[r²SCAN] CsCl-type MgSc, on the lattice of MgLu (remark: without LO-TO splitting): highest-frequency Γ mode without LO–TO splitting = 236 cm-1
[PET-OMat-S (machine-learned potential)] hexagonal Ru4GeSi (space group P-6) (remark: without LO-TO splitting): highest-frequency Γ mode without LO–TO splitting = 438 cm-1
[PET-OMat-S (machine-learned potential)] MnFeCu3Ni3 (space group P-4m2) (remark: without LO-TO splitting): highest-frequency Γ mode without LO–TO splitting = 267 cm-1
[GGA-PBE] Li6Se2ClI (space group P4/mmm) (remark: without LO-TO splitting): highest-frequency Γ mode without LO–TO splitting = 543 cm-1
[LDA] trigonal InAlPSb (space group P3m1) (remark: without LO-TO splitting): highest-frequency Γ mode without LO–TO splitting = 345 cm-1
[GGA-PBEsol] Mg3Sb2 (space group P-3m1), -2% biaxial strain in the (10-10) plane (remark: without LO-TO splitting): highest-frequency Γ mode without LO–TO splitting = 250 cm-1
[GGA-PBE] molybdenum ditelluride, 2D slab, +2.4% biaxial strain in its plane (remark: without LO-TO splitting): highest-frequency Γ mode without LO–TO splitting = 281 cm-1
[PET-OMat-S (machine-learned potential)] trigonal Rb2CuSbCl6 (space group P-3m1) (remark: without LO-TO splitting): highest-frequency Γ mode without LO–TO splitting = 247 cm-1
[PET-OMat-S (machine-learned potential)] orthorhombic PdCuAuSn (space group Pmm2) (remark: without LO-TO splitting): highest-frequency Γ mode without LO–TO splitting = 176 cm-1
[GGA-PBEsol] C11b Cr2Al (space group I4/mmm), +2% uniaxial strain along [110] (remark: without LO-TO splitting): highest-frequency Γ mode without LO–TO splitting = 397 cm-1
[revPBE] hexagonal KZnP (space group P6_3/mmc), -1% biaxial strain in the (0001) plane (remark: without LO-TO splitting): highest-frequency Γ mode without LO–TO splitting = 311 cm-1
[PBE+D3] hexagonal SnSSe (space group P6_3mc), +0.75% biaxial strain in the (0001) plane (remark: without LO-TO splitting): highest-frequency Γ mode without LO–TO splitting = 308 cm-1
[rigid-ion Morse (force field)] orthorhombic MnZnTiO4 (space group Imma) (remark: without LO-TO splitting): highest-frequency Γ mode without LO–TO splitting = 759 cm-1
[MACE-MPA-0 (machine-learned potential)] tetragonal SrPbZrNbO6 (space group I-4) (remark: without LO-TO splitting): highest-frequency Γ mode without LO–TO splitting = 635 cm-1
[GGA-PBEsol] Sn3PbO4, 2D slab, -0.8% uniaxial strain in its plane, at right angles to a shortest lattice vector (remark: without LO-TO splitting): highest-frequency Γ mode without LO–TO splitting = 525 cm-1
[PET-MAD-S 1.6 (machine-learned potential)] orthorhombic BVO (space group Cmmm) (remark: without LO-TO splitting): highest-frequency Γ mode without LO–TO splitting = 657 cm-1 [measured: BiVO4 (monoclinic scheelite (clinobisvanite), C2/c): highest zone-centre phonon = 826 cm⁻¹ (powder, Raman spectroscopy)]
[PET-OMat-S (machine-learned potential)] tetragonal Sc2Ru3Co3C2 (space group P-4m2) (remark: without LO-TO splitting): highest-frequency Γ mode without LO–TO splitting = 690 cm-1
[MACE-MPA-0 (machine-learned potential)] LaYAl2O6 (space group P-3m1) (remark: without LO-TO splitting): highest-frequency Γ mode without LO–TO splitting = 840 cm-1
[LDA] orthorhombic Sc2InAlN4 (space group Pmmm) (remark: without LO-TO splitting): highest-frequency Γ mode without LO–TO splitting = 668 cm-1
[GGA-PBE] MgZnO2 (space group P3m1), +4.5% shear strain between [1-100] and [11-20] (remark: without LO-TO splitting): highest-frequency Γ mode without LO–TO splitting = 514 cm-1
[vdW-DF] 1T-tin(IV) selenide, -2% biaxial strain in the (0001) plane (remark: without LO-TO splitting): highest-frequency Γ mode without LO–TO splitting = 231 cm-1
[GGA-PBE] AlB2-type scandium diboride (space group P6/mmm) (remark: without LO-TO splitting): highest-frequency Γ mode without LO–TO splitting = 737 cm-1
[GGA-PBEsol] tetragonal TaNbC2 (space group P4/mmm), +1.5% uniaxial strain along [110], other dimensions held (remark: without LO-TO splitting): highest-frequency Γ mode without LO–TO splitting = 614 cm-1
[BLYP] TaCu (space group P-6m2) (remark: without LO-TO splitting): highest-frequency Γ mode without LO–TO splitting = 192 cm-1